Calculated properties

crystal; space group; case; functional; remark; result; lab value
Hf3VCN3; Amm2, #38; -; DFT-PBE; -; net spin moment 0.12 Bohr magnetons per atom; -
K2AuGaI6; P4/mmm, #123; with the lattice vectors of K2AuInI6; WC; doubtful; density of states within about 0.2 eV of the Fermi energy 0.138 states/eV per atom; -
Mo3ReS4Se4; P3m1, #156; under biaxial strain of +1% in the (0001) plane; GFN1-xTB (tight binding); doubtful: it relaxed to a cell whose proportions differ from the given one's by over 8%; "density of states within about 0.4 eV of the Fermi energy 0.269 states/eV per atom; E_strain 1.697 meV atom⁻¹; mean in-plane stress σ∥ (positive = tensile) 1.596 GPa"; -
orthorhombic SiSe2; Ibam, #72; -; DFT (LDA); -; mh* (harmonic average over directions) 1.107 m0; -
Sc2YN3; C2/m, #12; -; revPBE; doubtful: it includes the strain energy of another functional's geometry; E_form -1.65 eV/atom; -
YAgOS; I-4m2, #119; at 6 gigapascals; DFT-PBE; without LO-TO splitting; highest phonon wavenumber at q = 0 (without LO–TO splitting) 411 1/cm; -
scheelite-type NaLaW2O8; I-4, #82; uniaxial strain ∥ [001]: +2%; r²SCAN+rVV10; -; conduction-band effective mass 1.77 m0; -
AgInSe2; P3m1; -; DFT (LDA); doubtful; ⟨vF⟩ 2.180 10⁵ m/s; -
zinc-blende ScN; -; -; DFT-PBE; without LO-TO splitting; highest phonon wavenumber at q = 0 (without LO–TO splitting) 483 1/cm; ScN (Fm-3m): highest zone-centre phonon = 340.7 cm⁻¹ (film, spectroscopic ellipsometry)
InGaPAs; P3m1, #156; uniaxial strain ∥ [0001]: -2%; DFT-PBEsol; -; cell volume per atom 23.7 A^3/atom; -
SiO2; C2/c, #15; -; DFT-PBE; -; "cell length a 8.941 Å; cell length b 5.007 Å; unit-cell edge length c 8.950 Å; density 2.145 g/cm3; average nearest-neighbor distance ⟨dNN⟩ 1.621 Å; lattice angle β of the conventional cell 111.8 deg"; SiO2 (amorphous, quartz glass): density = 2210 kg/m³ (293 K)
Nb2SSe3; -; freestanding sheet, with the lattice vectors of Re2SSe3; DFT-PBEsol; -; "average nearest-neighbor distance ⟨dNN⟩ 2.502 Å; thickness t measured between outermost atomic centres 3.589 Å; avg. 1NN shell distance (Nb site) 2.702 Å"; -
C2Si; P3m1, #156; under biaxial strain of -3.6% in the (0001) plane; HSE06@PBE; -; calculated smallest direct gap 3.874 eV; -
h-BN; P63/mmc; at 3 GPa; GFN1-xTB (tight binding); -; "C33 44.67 GPa; C44 3.46 GPa; Poisson's ratio from the Hill-averaged bulk and shear moduli 0.258"; "BN (hexagonal (h-BN), P63/mmc) at ambient pressure: Poisson's ratio = 0.3; BN (hexagonal layered, P63/mmc) at ambient pressure: C33 = 27.6 GPa (Brillouin scattering); BN (hexagonal, P63/mmc) at ambient pressure: C44 = 6.2 GPa (Raman spectroscopy)"
K2MgSnF6; Fm-3m, #225; at 5 gigapascals; AM05; -; calculated energy band gap 4.02 eV; -
CdAs; Fm-3m, #225; -; optB86b-vdW; doubtful: it includes the strain energy of another functional's geometry; total-energy difference E − E_Pbca 159.1 meV atom⁻¹; -
CuHfN2; P3m1; -1.5% uniaxial strain along [0001]; DFT-PBE; -; "cell length a 3.264 Å; unit-cell edge length c 5.123 Å; density 9.490 g/cm3; average nearest-neighbor distance ⟨dNN⟩ 2.014 Å; distance from copper to the closest atom in its first coordination shell 1.921 Å; longest Cu–neighbour distance in the first coordination sphere 2.097 Å"; -
TaWSe4; -; freestanding sheet; DFT-r2SCAN; -; E_vac − EF 5.44 eV; -
alpha-LiAlO2; R-3m; +1% uniaxial strain along [0001]; PBEsol+D3(BJ); -; "E_strain 0.595 meV atom⁻¹; uniaxial stress σ (positive in tension) 2.667 GPa"; -
In4PAs2Sb; Amm2, #38; -; PBE+D3(BJ); -; cell volume per atom 29.4 A^3/atom; -
HgZnSTe; P3m1, #156; -; DFT-PBEsol; -; E_form -0.35 eV/atom; -
BaTiO3; Amm2, #38; uniaxial strain ∥ [100]: +3%; DFT-PBE; -; conduction-band effective mass 0.85 m0; unstrained BaTiO3 (P4mm): electron mass = 6.5 m_e
SiC5; P3m1, #156; -; GW (G0W0 from PBE); -; calculated smallest direct gap 4.516 eV; -
TiZr2VN4; P4mm, #99; -; MACE-MPA-0 (machine-learned potential); -; E_form -1.52 eV/atom; -
ZrSSe; C2/m, #12; uniaxial strain ∥ [010]: +0.75%; GFN1-xTB (tight binding); "doubtful: it relaxed to a cell whose proportions differ from the given one's by over 8%; without LO-TO splitting"; highest phonon wavenumber at q = 0 (without LO–TO splitting) 273 1/cm; -
InP; -; uniaxial strain ∥ [110]: -1.5%; DFT (LDA); -; lowest optical-branch frequency at the BZ center (negative for an imaginary mode) 305.1 1/cm; -
MoSiC2; P3m1, #156; -; DFT-PBEsol; -; density of states within about 0.2 eV of the Fermi energy 0.404 states/eV per atom; -
Co2OTe; P3m1, #156; uniaxial strain ∥ [11-20]: +2.4%; DFT-PBEsol; -; net spin moment 0.65 Bohr magnetons per atom; -
WAl5; P6_322, #182; -; DFT-PBE; -; E_form -0.16 eV/atom; -
cubic perovskite SrTiO3; -; -; DFT-r2SCAN; -; calculated smallest direct gap 2.735 eV; smallest direct gap = 3.75 eV (cubic perovskite)
GeSi3O8; Cmmm, #65; under biaxial strain of -1.6% in the (001) plane; PET-OMAD-S+D3(BJ) (machine-learned potential); -; cell volume per atom 7.9 A^3/atom; -
ZnAg7; Pmm2, #25; -; MACE-MPA-0 (machine-learned potential); -; lowest optical-branch frequency at the BZ center (negative for an imaginary mode) 38.50 1/cm; -